Calculations on ZnMn4O8 (space group R-3m) with DFT (PBEsol) yield a net magnetic moment μ of 0.79 μ_B/atom. With DFT (PBE), we obtain for NiPtFeMn (space group Pmmm, no. 47) a net magnetic moment μ of 1.79 μ_B/atom. With WC, we obtain for GdCo5 (space group P6/mmm) (-4.5% uniaxial strain along [0001], other dimensions held) a net magnetic moment μ of 2.32 μ_B/atom. Experimentally, unstrained GdCo5 (P6/mmm) has a saturation moment per atom of 0.217 μB. Calculations on ZnMnTe₂ (space group R3m, no. 160) with DFT (PBE) (remark: not the ground state) yield a net magnetic moment μ of 1.25 μ_B/atom. Calculations on Na2Ti7Mn2O19 (space group C2/m) with r2SCAN meta-GGA yield a net magnetic moment μ of 0.00 μ_B/atom. Calculations on Ni₂PtFe (space group Pmmm, no. 47) ((001) in-plane biaxial strain of +1.6%, no out-of-plane cell relaxation) with DFT (PBEsol) yield a net magnetic moment μ of 1.09 μ_B/atom. Calculations on Heusler GaMnCo₂ (space group Fm3̄m, no. 225) with AM05 yield a net magnetic moment μ of 1.03 μ_B/atom. Experiment gives GaMnCo2 (Fm-3m) a saturation moment per atom of 1.02 μB. Calculations on cubic perovskite SrCoO3 (space group Pm-3m) with r2SCAN meta-GGA yield a net magnetic moment μ of 0.53 μ_B/atom. As measured, it has a saturation moment per atom of 0.5 μB (cubic perovskite). With AM05, we obtain for Cu₂Co₃ (space group C2/m, no. 12) (+1.6% isotropic strain within the (100) plane) a net magnetic moment μ of 0.95 μ_B/atom. With DFT (PBEsol), we obtain for Ga₂Mn₃Lu₃Si (space group P6̄, no. 174) (FM) a net magnetic moment μ of 0.84 μ_B/atom. With HSEsol, we obtain for CuGdSrO₄ (space group I4mm, no. 107) a net magnetic moment μ of 1.00 μ_B/atom. Calculations on Zr2Ni2ZnGe (space group Amm2) (-2% uniaxial strain along [010]) with DFT (PBEsol) yield a net magnetic moment μ of 0.00 μ_B/atom. Calculations on Pd₂Fe₃ (space group Fmmm, no. 69) (at the lattice parameters of Fe₃Co₂) with TPSS yield a net magnetic moment μ of 1.42 μ_B/atom. With r2SCAN meta-GGA, we obtain for Ag2MnSn2F14 (space group C2/m) a net magnetic moment μ of 0.25 μ_B/atom. Calculations on rhombohedral BiFeO3 (space group R3c) (+2% uniaxial strain along [0001]) with LDA+U (remark: not the ground state) yield a net magnetic moment μ of 1.00 μ_B/atom. As measured, BiFeO3 (perovskite) has a saturation moment per atom of 0.01 μB (in a saturating field, 5 K, weak ferromagnetism of canted antiferromagnet, epitaxial film, SQUID magnetometry). Calculations on MoCrCN (space group R3m, no. 160) with AM05 yield a net magnetic moment μ of 0.32 μ_B/atom. With DFT (PBE), we obtain for Ru₂PbSrO₆ (space group I4̄2m, no. 121) (+1.6% isotropic strain within the (100) plane) a net magnetic moment μ of 0.36 μ_B/atom. Calculations on NiAgF₄ (space group Cmmm, no. 65) with r2SCAN meta-GGA yield a net magnetic moment μ of 0.17 μ_B/atom. With DFT (PBEsol), we obtain for FeTa₄Te₄Se₄ (space group F4̄3m, no. 216) (remark: not the ground state) a net magnetic moment μ of 0.31 μ_B/atom. With DFT (PBE), we obtain for NiCoSi (space group F4̄3m, no. 216) a net magnetic moment μ of 0.50 μ_B/atom. Calculations on Ni₈CoFe₂Mn (space group C2/m, no. 12) (-1% strain applied along the [100] axis) with DFT (PBEsol) yield a net magnetic moment μ of 1.27 μ_B/atom. With DFT (PBE), we obtain for BiFeCl (space group Pmn2₁, no. 31) a net magnetic moment μ of 0.89 μ_B/atom. Calculations on Co₇Mo₄Ta₂ (space group R3m, no. 160) with PW91 yield a net magnetic moment μ of 0.09 μ_B/atom. With DFT (PBEsol), we obtain for Co4InGe3 (space group R3) a net magnetic moment μ of 0.13 μ_B/atom.